DFT results

compound  symmetry  case  theory  cell volume per atom [Å^3/atom]  experiment
C$_{3}$H$_{20}$N$_{4}$Se$_{10}$  No. 42  -  r2SCAN+D3(BJ)  15  -
Sc$_{2}$Cu$_{2}$Al  No. 127  -  r²SCAN  17  -
Ga$_{2}$Al$_{4}$Sb$_{5}$As  No. 8  -  PBEsol  28  -
C4H8I4Sn  P-421c  at 6 GPa  optPBE-vdW  15  C4H8I4Sn (P-421c) at ambient pressure: volume = 19.25 Å³/atom (298 K, diffraction)